Simulation summary

Zn$_2$Pb$_2$S$_3$Se [P3m1, no. 156]; SCAN; atomic volume: 26.8 Å3/atom
NbTaLi$_2$O$_6$ [Amm2, no. 38], (001) plane strained biaxially by +1%; revTPSS; atomic volume: 14.4 Å3/atom
TaMg$_2$N$_3$ [C2/c, no. 15]; DFT-LDA; atomic volume: 12.0 Å3/atom
MgNb2O6 [C2/m]; HSE; atomic volume: 12.4 Å3/atom; vs experimental value: MgNb2O6 (Pbcn): volume 11.31 Å³/atom (diffraction)
BaLaS2F [P4/nmm], -1% biaxial strain in the (100) plane; r2SCAN+D4; atomic volume: 25.6 Å3/atom
PbGe8Si3 [P3m1]; MACE-MPA-0 (machine-learned potential); atomic volume: 24.0 Å3/atom
ZrNbGe [P4/nmm]; r2SCAN+SOC; atomic volume: 18.7 Å3/atom
beta-Si$_3$N$_4$; DFT-LDA; atomic volume: 10.3 Å3/atom; vs experimental value: volume 10.39 Å³/atom (200 K, diffraction)
Ga$_2$ZnRu$_3$ [P4/mmm, no. 123]; GGA-PBEsol; atomic volume: 13.3 Å3/atom
Sn$_2$Se$_3$S [C2, no. 5]; r²SCAN; atomic volume: 31.7 Å3/atom
Ga$_2$InP$_2$As [I-4m2, no. 119], pressure: 1.5 GPa; r²SCAN; atomic volume: 22.4 Å3/atom
NbLaO$_4$ [F-43m, no. 216]; HSE; atomic volume: 35.3 Å3/atom; vs experimental value: NbLaO4 (C2/c): volume 13.95 Å³/atom (diffraction)